L12 Pt$_{3}$Sn (Pm-3m, #221), +0.5% biaxial strain in the (111) plane by HSE → mean atomic volume 16.3 A^3/atom; vs lab value: unstrained Pt3Sn (Pm-3m): volume 16.00 Å³/atom (diffraction)
CsNa$_{2}$Bi (R-3m, #166) by HSE → heat of formation -0.43 eV atom⁻¹